Simulation summary

DFT (r2SCAN) predicts that NiRh3 in I4/mmm has a volume of 13 Å3/atom. DFT (PBEsol) predicts that C3 Cr2 Ta2 in R-3m has a volume of 11 Å3/atom. Experiment gives Nd2Si2O7 (P212121) a volume of 13.84 Å³/atom (diffraction). DFT (r2SCAN) predicts that neodymium disilicate in P21/c has a volume of 12 Å3/atom. DFT (r2SCAN) predicts that Th31 Zr1 in Pm-3m has a volume of 32 Å3/atom.